DFT results

| Compound | Symmetry | System | lab value | Functional | Calculated minimum direct band gap [eV] |
|---|---|---|---|---|---|
| YPaO₄ | I4₁/amd | +4.5% (001) biaxial strain, out-of-plane dimension fixed | - | HSE06 hybrid DFT | 4.150 |
| LiSbF₆ | R3̄ | - | - | HSE06@PBE | 7.507 |
| SrPbTi2O6 | P4/mmm | - | - | HSE03 | 2.537 |
| FeTeSe | Pmn21 | - | - | HSE06 hybrid DFT | 1.492 |
| BN | P-6m2 | +3% biaxial strain in the (0001) plane | BN (hexagonal (layered), P63/mmc): smallest direct gap = 6.42 eV (film, 300 K, photocurrent excitation spectroscopy) | GW (G₀W₀@PBE) | 5.775 |
| Ga₂TeSe | P6₃mc | - | GaTe0.5Se0.5 (alloy, monoclinic, C2/m): band gap = 1.8 eV (nanostructure, photoluminescence) | rSCAN | 0.883 |
| HfZrS₄ | - | isolated sheet, uniaxial Δa/a_0 = +2.4% at fixed transverse dimensions, with a the shortest lattice vector | - | DFT (PBEsol) | 1.137 |
| cubic diamond (C) | - | applied [110]–[001] shear of +3.6% | unstrained C (diamond, Fd-3m): smallest direct gap = 7.4 eV (single crystal, 300 K, type IIa, optical) | PBEsol0 | 7.083 |
| InAlN2 | P3m1 | - | Al0.5In0.5N (alloy, wurtzite, P63mc): optical gap = 2.56 eV (film, sputtered on sapphire, degenerate n-type 10^20-10^21 cm-3, Burstein-Moss shifted) | r2SCAN meta-GGA | 1.259 |
| Ba₃Zr₂TiO₉ | P4/mmm | - | - | DFT (PBEsol) | 2.009 |
| Cd₄HgS₅ | Imm2 | ε_biax = +1% in the (001) plane | - | HSE06+D3(BJ) | 1.721 |
| MgZnSe₂ | Cm | - | - | HSE06@PBE | 2.940 |